{"formula": "Sc4Sb3Se", "sg": "Cmmm", "xc": "MACE-MPA-0 (machine-learned potential)", "shear modulus (Hill average) [GPa]": 42.16, "Young's modulus (Hill average) [GPa]": 103.5, "Poisson's ratio (Hill average)": 0.227, "longitudinal speed of sound in a polycrystal [km/s]": 4.744, "transverse speed of sound in a polycrystal [km/s]": 2.818, "elastic Debye temperature [K]": 320.3}
{"formula": "RaIn2Br6", "sg": "R3", "xc": "rVV10", "shear modulus (Hill average) [GPa]": 2.94, "Young's modulus (Hill average) [GPa]": 8.02, "elastic constant C11 [GPa]": 14.79, "elastic constant C12 [GPa]": 7.05, "elastic constant C13 [GPa]": 6.49}
{"formula": "Ga2Al3P3As2", "sg": "Imm2", "xc": "PET-OMAD-S (machine-learned potential)", "shear modulus (Hill average) [GPa]": 40.12, "Young's modulus (Hill average) [GPa]": 102.1, "Poisson's ratio (Hill average)": 0.273, "Vickers hardness (empirical estimate) [GPa]": 6.058, "longitudinal speed of sound in a polycrystal [km/s]": 5.960, "transverse speed of sound in a polycrystal [km/s]": 3.331}
{"formula": "LaH2I", "sg": "P-3m1", "xc": "PET-MAD-S 1.6+D3(BJ) (machine-learned potential)", "shear modulus (Hill average) [GPa]": 18.98, "Young's modulus (Hill average) [GPa]": 47.15, "elastic constant C11 [GPa]": 96.68, "elastic constant C12 [GPa]": 25.56, "elastic constant C13 [GPa]": 6.40, "elastic constant C33 [GPa]": 38.64}
{"formula": "PdIr2Zr", "sg": "P4/mmm", "xc": "PET-OMat-S (machine-learned potential)", "shear modulus (Hill average) [GPa]": 126.8, "Young's modulus (Hill average) [GPa]": 319.6, "elastic constant C11 [GPa]": 350.9, "elastic constant C12 [GPa]": 157.1, "elastic constant C13 [GPa]": 161.9, "elastic constant C33 [GPa]": 331.8}
{"formula": "W2HgZn3O8", "sg": "P1", "xc": "MACE-MPA-0+D3(BJ) (machine-learned potential)", "shear modulus (Hill average) [GPa]": 32.36, "Young's modulus (Hill average) [GPa]": 83.52, "highest zone-centre vibration of the computed cell [cm⁻¹]": 823.0, "Poisson's ratio (Hill average)": 0.290, "longitudinal speed of sound in a polycrystal [km/s]": 3.882, "transverse speed of sound in a polycrystal [km/s]": 2.110}
{"formula": "BaTaNbO6", "sg": "Cm", "xc": "PBEsol", "shear modulus (Hill average) [GPa]": 42.34, "Young's modulus (Hill average) [GPa]": 109.9, "Poisson's ratio (Hill average)": 0.298, "longitudinal speed of sound in a polycrystal [km/s]": 4.931, "transverse speed of sound in a polycrystal [km/s]": 2.647}
{"formula": "InTlCs2I4", "sg": "P2/m", "xc": "PET-OMat-S (machine-learned potential)", "shear modulus (Hill average) [GPa]": 4.70, "Young's modulus (Hill average) [GPa]": 12.27, "Poisson's ratio (Hill average)": 0.307, "longitudinal speed of sound in a polycrystal [km/s]": 1.967, "transverse speed of sound in a polycrystal [km/s]": 1.039, "elastic Debye temperature [K]": 92.56}
{"formula": "InNiPt2", "sg": "P4/mmm", "xc": "PET-OMat-S (machine-learned potential)", "shear modulus (Hill average) [GPa]": 61.47, "Young's modulus (Hill average) [GPa]": 165.3, "elastic constant C11 [GPa]": 231.8, "elastic constant C12 [GPa]": 151.0, "elastic constant C13 [GPa]": 147.5, "elastic constant C33 [GPa]": 235.7}
{"formula": "Mn3Ir3CrV", "sg": "P-6m2", "xc": "MACE-MPA-0 (machine-learned potential)", "shear modulus (Hill average) [GPa]": 106.1, "Young's modulus (Hill average) [GPa]": 267.4, "elastic constant C11 [GPa]": 344.5, "elastic constant C12 [GPa]": 109.5, "elastic constant C13 [GPa]": 97.63, "elastic constant C33 [GPa]": 375.9}
{"formula": "Al4GaRhSc", "sg": "P4/mmm", "xc": "PET-MAD-S 1.6 (machine-learned potential)", "shear modulus (Hill average) [GPa]": 65.80, "Young's modulus (Hill average) [GPa]": 160.1, "elastic constant C11 [GPa]": 207.2, "elastic constant C12 [GPa]": 24.63, "elastic constant C13 [GPa]": 51.97, "elastic constant C33 [GPa]": 175.7}
{"formula": "La4TeSe3At4", "sg": "Cm", "xc": "rVV10", "shear modulus (Hill average) [GPa]": 8.09, "Young's modulus (Hill average) [GPa]": 21.85, "Poisson's ratio (Hill average)": 0.351, "hole mass (harmonic mean over directions) [m_e]": 0.548}
{"formula": "Sr2Ca2Zn2BiAs3", "sg": "Cm", "xc": "PET-OMat-S (machine-learned potential)", "shear modulus (Hill average) [GPa]": 26.33, "Young's modulus (Hill average) [GPa]": 64.80, "highest zone-centre vibration of the computed cell [cm⁻¹]": 239.2, "energy of mixing from SrCaZnAs2 and SrCaZnBi2 in the Cmc21 structure [meV/atom]": 13.61, "Poisson's ratio (Hill average)": 0.230, "longitudinal speed of sound in a polycrystal [km/s]": 3.873}
{"formula": "AlAu5", "sg": "Cmmm", "xc": "MACE-MPA-0 (machine-learned potential)", "shear modulus (Hill average) [GPa]": 14.97, "Young's modulus (Hill average) [GPa]": 43.23, "Poisson's ratio (Hill average)": 0.443, "longitudinal speed of sound in a polycrystal [km/s]": 3.035, "transverse speed of sound in a polycrystal [km/s]": 0.969, "elastic Debye temperature [K]": 126.3}
{"formula": "HgCd4STe4", "sg": "R3m", "xc": "PBEsol", "shear modulus (Hill average) [GPa]": 14.13, "Young's modulus (Hill average) [GPa]": 38.26, "elastic constant C11 [GPa]": 66.04, "elastic constant C12 [GPa]": 33.77, "elastic constant C13 [GPa]": 30.14, "elastic constant C33 [GPa]": 71.88}
{"formula": "calcite-type ScBO3", "sg": "R-3c", "xc": "r2SCAN", "shear modulus (Hill average) [GPa]": 86.05, "Young's modulus (Hill average) [GPa]": 222.0, "elastic constant C11 [GPa]": 350.9, "elastic constant C12 [GPa]": 135.5, "elastic constant C13 [GPa]": 113.4, "elastic constant C33 [GPa]": 213.1}
{"formula": "Ru3Ti", "sg": "Pm-3m", "xc": "PET-OMAD-S (machine-learned potential)", "shear modulus (Hill average) [GPa]": 95.77, "Young's modulus (Hill average) [GPa]": 255.7, "elastic constant C11 [GPa]": 341.1, "elastic constant C12 [GPa]": 216.2, "elastic constant C44 [GPa]": 127.6, "Poisson's ratio (Hill average)": 0.335}
{"formula": "NbLuMg2O6", "sg": "R3", "xc": "SevenNet-0 (machine-learned potential)", "shear modulus (Hill average) [GPa]": 70.02, "Young's modulus (Hill average) [GPa]": 181.4, "elastic constant C11 [GPa]": 250.4, "elastic constant C12 [GPa]": 113.3, "elastic constant C13 [GPa]": 95.27, "elastic constant C33 [GPa]": 223.8}
{"formula": "GaIn3NSb3", "sg": "Pm", "xc": "PET-OMat-S (machine-learned potential)", "shear modulus (Hill average) [GPa]": 11.73, "Young's modulus (Hill average) [GPa]": 32.17, "Poisson's ratio (Hill average)": 0.371, "longitudinal speed of sound in a polycrystal [km/s]": 3.176, "transverse speed of sound in a polycrystal [km/s]": 1.437, "elastic Debye temperature [K]": 157.0}
{"formula": "tetragonal GeO2", "measured": "shear modulus 150.9 GPa (rutile, 293 K, Hill average of single-crystal elastic constants, ultrasonic pulse), Young's modulus 378 GPa (tetragonal, isotropic average), C11 337.2 GPa (single crystal, ultrasonics), C12 188.2 GPa (single crystal, ultrasonics), C13 187.4 GPa (single crystal, ultrasonics), C33 599.4 GPa (rutile structure, 298 K)", "xc": "PET-OMAD-S (machine-learned potential)", "shear modulus (Hill average) [GPa]": 128.8, "Young's modulus (Hill average) [GPa]": 325.2, "elastic constant C11 [GPa]": 282.7, "elastic constant C12 [GPa]": 179.7, "elastic constant C13 [GPa]": 164.6, "elastic constant C33 [GPa]": 528.9}
{"formula": "Zn3BeS4", "sg": "P-43m", "xc": "MACE-MPA-0+D3(BJ) (machine-learned potential)", "shear modulus (Hill average) [GPa]": 38.48, "Young's modulus (Hill average) [GPa]": 100.5, "elastic constant C11 [GPa]": 115.0, "elastic constant C12 [GPa]": 71.39, "elastic constant C44 [GPa]": 56.26, "Poisson's ratio (Hill average)": 0.305}
{"formula": "NbTa3As4", "sg": "C2", "xc": "PBEsol", "shear modulus (Hill average) [GPa]": 106.4, "Young's modulus (Hill average) [GPa]": 268.5, "highest zone-centre vibration of the computed cell [cm⁻¹]": 296.8, "energy of mixing from TaAs and NbAs in the I41md structure [meV/atom]": -1.489, "Poisson's ratio (Hill average)": 0.262, "longitudinal speed of sound in a polycrystal [km/s]": 5.381}
{"formula": "Ti4PAsBiSb", "sg": "P2/m", "xc": "MACE-MPA-0 (machine-learned potential)", "shear modulus (Hill average) [GPa]": 40.14, "Young's modulus (Hill average) [GPa]": 105.0, "Poisson's ratio (Hill average)": 0.308, "longitudinal speed of sound in a polycrystal [km/s]": 4.601, "transverse speed of sound in a polycrystal [km/s]": 2.422, "elastic Debye temperature [K]": 301.9}
{"formula": "NbNi6Sn", "sg": "P4/mmm", "xc": "PET-OMat-S (machine-learned potential)", "shear modulus (Hill average) [GPa]": 78.87, "Young's modulus (Hill average) [GPa]": 206.7, "elastic constant C11 [GPa]": 263.2, "elastic constant C12 [GPa]": 143.8, "elastic constant C13 [GPa]": 142.2, "elastic constant C33 [GPa]": 255.8}
{"formula": "NbMo5Pt2", "sg": "P-4m2", "xc": "PET-OMat-S (machine-learned potential)", "shear modulus (Hill average) [GPa]": 75.28, "Young's modulus (Hill average) [GPa]": 204.4, "elastic constant C11 [GPa]": 394.6, "elastic constant C12 [GPa]": 166.0, "elastic constant C13 [GPa]": 157.6, "elastic constant C33 [GPa]": 400.1}
{"formula": "FrCsAgGaCl6", "sg": "F-43m", "xc": "PBEsol", "shear modulus (Hill average) [GPa]": 12.48, "Young's modulus (Hill average) [GPa]": 33.38, "elastic constant C11 [GPa]": 47.20, "elastic constant C12 [GPa]": 27.58, "elastic constant C44 [GPa]": 14.67}
{"formula": "MoVSi4", "sg": "C2/m", "xc": "PET-OMat-S (machine-learned potential)", "shear modulus (Hill average) [GPa]": 144.5, "Young's modulus (Hill average) [GPa]": 344.2, "Poisson's ratio (Hill average)": 0.191, "longitudinal speed of sound in a polycrystal [km/s]": 8.354, "transverse speed of sound in a polycrystal [km/s]": 5.162, "elastic Debye temperature [K]": 716.7}
{"formula": "OsNbAs", "sg": "F-43m", "xc": "MACE-MPA-0 (machine-learned potential)", "shear modulus (Hill average) [GPa]": 44.87, "Young's modulus (Hill average) [GPa]": 125.7, "elastic constant C11 [GPa]": 263.9, "elastic constant C12 [GPa]": 183.0, "elastic constant C44 [GPa]": 48.07, "Poisson's ratio (Hill average)": 0.400}
{"formula": "SrCa2Te3", "sg": "P-3m1", "xc": "MACE-MPA-0+D3(BJ) (machine-learned potential)", "shear modulus (Hill average) [GPa]": 25.90, "Young's modulus (Hill average) [GPa]": 63.45, "elastic constant C11 [GPa]": 70.59, "elastic constant C12 [GPa]": 18.46, "elastic constant C13 [GPa]": 26.03, "elastic constant C33 [GPa]": 63.93}
{"formula": "HgCd3S3Se", "sg": "Pm", "xc": "Stillinger-Weber (force field)", "shear modulus (Hill average) [GPa]": 34.43, "Young's modulus (Hill average) [GPa]": 86.63, "Poisson's ratio (Hill average)": 0.258, "longitudinal speed of sound in a polycrystal [km/s]": 4.276, "transverse speed of sound in a polycrystal [km/s]": 2.441, "elastic Debye temperature [K]": 274.0}
{"formula": "SrBaNaO6I", "sg": "F-43m", "xc": "MACE-MPA-0 (machine-learned potential)", "shear modulus (Hill average) [GPa]": 45.10, "Young's modulus (Hill average) [GPa]": 113.4, "highest zone-centre vibration of the computed cell [cm⁻¹]": 683.4, "Poisson's ratio (Hill average)": 0.257, "longitudinal speed of sound in a polycrystal [km/s]": 5.064, "transverse speed of sound in a polycrystal [km/s]": 2.897}
{"formula": "Mn3Al2Zr", "sg": "P4/mmm", "xc": "PET-OMat-S (machine-learned potential)", "remark": "doubtful: it relaxed to a cell whose proportions differ from the given one's by over 8%", "shear modulus (Hill average) [GPa]": 34.10, "Young's modulus (Hill average) [GPa]": 92.06, "elastic constant C11 [GPa]": 120.6, "elastic constant C12 [GPa]": 115.2, "elastic constant C13 [GPa]": 62.30, "elastic constant C33 [GPa]": 201.2}